Ti2Mo2C3 (space group C2/m, #12) by GGA-PBEsol -> elastic shear modulus 163 GPa, Young's modulus 401 GPa
V3CAs (space group Cmcm, #63) by GGA-PBEsol -> elastic shear modulus 86 GPa, Young's modulus 226 GPa
BiInO2 (space group P63/mmc, #194) by r²SCAN -> volume 17 Å³/atom
CoTa2O6 (space group P42/mnm) by HSE -> calculated band gap 3.9 eV [experiment: band gap 3.22 eV (trirutile, powder, UV-Vis diffuse reflectance)]
MgGaAlS4 (space group I-4) by r2SCAN+rVV10 -> Debye velocity v_D 3.28 km/s, maximum sound velocity over all directions 5.93 km/s, minimum sound velocity over all directions 2.12 km/s, Z_ac (polycrystalline) 14.6 MRayl, Cahill minimum thermal conductivity κ_min at 300 K 0.74 W/(m K)
Zr3O (space group R-3c, #167) by the RPA on formation and cohesion (on r2SCAN's orbitals) -> E_coh (RPA) 6.56 eV per atom
ordered InSb0.25As0.75 (space group P-43m, #215) by r2SCAN+rVV10, harmonic -> minimum r2SCAN phonon frequency at cell-doubling zone-boundary points (negative if imaginary) 38 cm-1, r2SCAN maximum zone-center phonon frequency without the nonanalytic correction 207 cm-1, r2SCAN frequency of the lowest optical mode at Γ (negative values denote imaginary frequencies) 47 cm-1, mean vibrational frequency from the r²SCAN functional 138 cm-1, zero-point energy (r2SCAN) 25.7 meV/atom, ω_upper/ω_lower of the lowest phonon gap (r2SCAN, 1 if none) 1
AlGe (space group P-1, #2) by r²SCAN -> elastic shear modulus 43 GPa, Young's modulus 106 GPa
K2ZrSe3 (space group Cmc21, #36) by strained cells' levels (r2SCAN, without spin-orbit coupling) -> electron deformation potential 2.0 eV
MnTi3Se6 (space group R-3, #148) by Boltzmann equation in r2SCAN (remark: without scattering by electrons or spins) -> anisotropy factor κ_lat(max)/κ_lat(min) at T = 300 K from the BTE with the r2SCAN meta-GGA 2.03, smallest principal value of the lattice thermal conductivity tensor at 300 K from the Boltzmann transport equation with r²SCAN 1.53 W/(m K), directionally averaged lattice thermal conductivity κ_L at 300 K from the r2SCAN phonon BTE 2.59 W/(m K)
AgMg2AlTe4 (space group I-42m, #121) by AMSET without the carriers' screening of phonons (r2SCAN's bands fitted to HSE06's, with spin-orbit coupling) -> μ_h (AMSET, 300 K) 44 cm² V⁻¹ s⁻¹, maximum p-type power factor at 300 K from AMSET 6.6 μW/(cm K²), AMSET thermopower at 300 K for 10¹⁹ cm⁻³ hole doping 282 μV K⁻¹, peak p-type ZT at 300 K with an assumed lattice thermal conductivity 0.15, hole drift mobility along the second-best axis at T = 300 K from AMSET 38 cm² V⁻¹ s⁻¹, intrinsic hole–polar-phonon scattering rate at 300 K 49.7 per ps
VFe6Ge (space group P4/mmm, #123) by r²SCAN -> maximum local magnetic moment 2.79 μB, net magnetization 1.54 T, absolute DOS spin polarization at E_F 54 %